First-principles data

| Formula | Space group | System | Theory | Result | experimental value |
|---|---|---|---|---|---|
| HP3-SiS₂ | - | - | DFT (PBE) | lattice constant a 5.640 Å; lattice constant c 8.717 Å; density 2.209 g/cm³; mean distance to the nearest neighbour 2.152 Å; mean distance from S to its 2 nearest neighbours 2.152 Å | a = 5.42, c = 8.718 Å (diffraction); SiS2 (orthorhombic, Ibam): density 2.04 g/cm³ |
| TaNbCo3Cu3 | P-6m2 | - | DFT (r2SCAN) | lattice constant a 5.208 Å; lattice constant c 4.202 Å | - |
| SnTi₃O₈ | Immm | N_O (site 1 of 3), x_N = 12.5% | DFT (r2SCAN) | lattice constant a 6.064 Å; lattice constant b 6.667 Å; lattice constant c 6.581 Å; mean distance from the doped site to its 3 nearest neighbours 2.064 Å; change in volume per atom 2.317 % | - |
| theta-CuAl₂ | I4/mcm | Zn_Al, sublattice concentration 1/16 | DFT (PBE) | lattice constant a 6.066 Å; lattice constant c 4.863 Å; mean distance from the doped site to its 15 nearest neighbours 2.945 Å; change in volume per atom -0.072 % | - |